Computed values

crystal  space group  system  method  remark  result  measured
NaCl-type lanthanum monosulfide  -  -  r2SCAN meta-GGA  -  EPC constant λ 0.421; 300 K electron mean free path 6.532 nm  -
TiRu intermetallic  Pm-3m, #221  fixed HfRu cell  GGA-PBEsol  -  EPC constant λ 0.168; 300 K electron mean free path 23.14 nm  -
Be (beryllium)  P63/mmc, #194  ε_biax = +1.5% in the (10-10) plane, all other strains zero  GGA-PBEsol  -  EPC constant λ 0.173; 300 K electron mean free path 56.58 nm  unstrained Be (P63/mmc): electron–phonon coupling constant = 0.24 (crystalline state)
L10 titanium aluminide  -  ε_[110] = -1%, uniaxial  GGA-PBEsol  -  EPC constant λ 0.458; 300 K electron mean free path 4.954 nm  -
RuAl  Pm-3m  on the lattice of RuSi  GGA-PBEsol  -  EPC constant λ 0.337; 300 K electron mean free path 10.61 nm  -
Ni2GeSi  Pmm2, #25  -  r2SCAN meta-GGA  -  EPC constant λ 0.228; 300 K electron mean free path 13.57 nm  -
Ti3AlB (titanium aluminum boride)  Pm-3m, #221  fixed Ti3AlC cell  GGA-PBEsol  -  EPC constant λ 0.424; 300 K electron mean free path 3.057 nm  -
SrSi (strontium monosilicide)  Cmcm, #63  -  GGA-PBEsol  -  EPC constant λ 0.215; 300 K electron mean free path 9.314 nm  -
cubic zirconium trialuminide  -  -  GGA-PBEsol  doubtful  EPC constant λ 0.374  -
fcc lithium  -  ε_biax = +3.6% in the (110) plane, all other strains zero  r2SCAN meta-GGA  -  EPC constant λ 0.347; 300 K electron mean free path 13.05 nm  unstrained Li (phase not stated): electron–phonon coupling constant = 0.41 (empirical, from tunnelling, Tc and specific heat)
B2 MgLa  Pm-3m, #221  -  r2SCAN meta-GGA  -  EPC constant λ 0.629; 300 K electron mean free path 2.903 nm  -
NaPd intermetallic  Fd-3m, #227  -  GGA-PBEsol  doubtful  EPC constant λ 0.191; 300 K electron mean free path 13.46 nm  -
AlCu3 intermetallic  P-6m2, #187  -  GGA-PBEsol  doubtful  EPC constant λ 0.166  -
alpha-gallium  -  under +3.6% shear between [010] and [001]  GGA-PBEsol  -  EPC constant λ 0.422; 300 K electron mean free path 13.01 nm  unstrained Ga (Cmce): electron–phonon coupling constant = 0.4
B2 ZnCu  -  -  r2SCAN meta-GGA  -  EPC constant λ 0.299; 300 K electron mean free path 18.53 nm  -
rock-salt hafnium nitride  Fm-3m, #225  -  r2SCAN meta-GGA  -  EPC constant λ 0.970; 300 K electron mean free path 4.321 nm  -
body-centered cubic sodium  -  under +4.5% shear between [110] and [001]  GGA-PBEsol  -  EPC constant λ 0.186; 300 K electron mean free path 38.22 nm  unstrained Na (Im-3m): electron–phonon coupling constant = 0.16 (recommended thermodynamic lambda)
fcc aluminum  -  -  GGA-PBEsol  -  EPC constant λ 0.406; 300 K electron mean free path 23.12 nm  electron–phonon coupling constant = 0.42 (inversion of superconducting tunnelling spectra)
B2 TiOs  Pm-3m, #221  -  r2SCAN meta-GGA  -  EPC constant λ 0.082; 300 K electron mean free path 59.76 nm  -
Au (gold)  Fm-3m, #225  (110) plane strained biaxially by +3%  GGA-PBEsol  -  EPC constant λ 0.199; 300 K electron mean free path 30.82 nm  unstrained Au (Fm-3m): electron–phonon coupling constant = 0.13 (femtosecond pump-probe reflectivity)
L12 scandium trialuminide  -  (110) plane strained biaxially by -4.5%  GGA-PBEsol  -  EPC constant λ 0.194; 300 K electron mean free path 23.19 nm  -
face-centered cubic iridium  -  under 7.5 GPa  r2SCAN meta-GGA  -  EPC constant λ 0.404; 300 K electron mean free path 9.334 nm  Ir (Fm-3m) at ambient pressure: electron–phonon coupling constant = 0.34 (by McMillan's formula)
TaV  Pm-3m  -  r2SCAN meta-GGA  -  EPC constant λ 1.272; 300 K electron mean free path 2.101 nm  Ta0.5V0.5 (alloy, Im-3m): electron–phonon coupling constant = 0.558 (by McMillan's formula, McMillan formula)
CsCl-type SrCd  -  -  GGA-PBEsol  -  EPC constant λ 0.346; 300 K electron mean free path 7.901 nm  -